DFT results

Q: What does r²SCANh give for cubic perovskite KMgF3?
A: The isotropic shear modulus is 52.5 GPa, the isotropic Young's modulus is 129 GPa, the isotropic Poisson's ratio is 0.230, the elastic constant C11 is 152 GPa, the elastic constant C12 is 43.3 GPa and the elastic constant C13 is 43.3 GPa.
When KMgF3 (Pm-3m) is measured, the shear modulus is 48.9 GPa (298 K, ultrasonic pulse superposition), the Poisson's ratio is 0.234 (cubic perovskite, 298 K, Hill average of single-crystal elastic constants, ultrasonic pulse), the C11 is 138.5 GPa (298 K, ultrasonic pulse superposition) and the C12 is 44.1 GPa (298 K, ultrasonic pulse superposition).

Q: What does B3LYP give for cubic TaC?
A: The isotropic shear modulus is 222 GPa, the isotropic Young's modulus is 543 GPa, the isotropic Poisson's ratio is 0.225, the elastic constant C11 is 688 GPa, the elastic constant C12 is 149 GPa and the elastic constant C13 is 149 GPa.
In experiments on TaC (Fm-3m), the shear modulus is 221 GPa, the Young's modulus is 560 GPa, the Poisson's ratio is 0.24 (experiment of Brown et al. 1966), the C11 is 550 GPa (B1, single crystal, neutron data) and the C12 is 150 GPa (B1, single crystal, neutron data).

Q: What does SCAN give for Zr2InC MAX phase (#194)?
A: The isotropic shear modulus is 89.1 GPa, the isotropic Young's modulus is 217 GPa, the isotropic Poisson's ratio is 0.219, the elastic constant C11 is 267 GPa, the elastic constant C12 is 67.7 GPa and the elastic constant C13 is 65.0 GPa.

Q: What does r²SCAN0 give for L12 Zr3Al?
A: The isotropic shear modulus is 62.9 GPa, the isotropic Young's modulus is 157 GPa, the isotropic Poisson's ratio is 0.252, the elastic constant C11 is 170 GPa, the elastic constant C12 is 73.2 GPa and the elastic constant C13 is 73.2 GPa.
In the lab, Zr3Al (Pm-3m) shows a Young's modulus of 135 GPa (L1_2).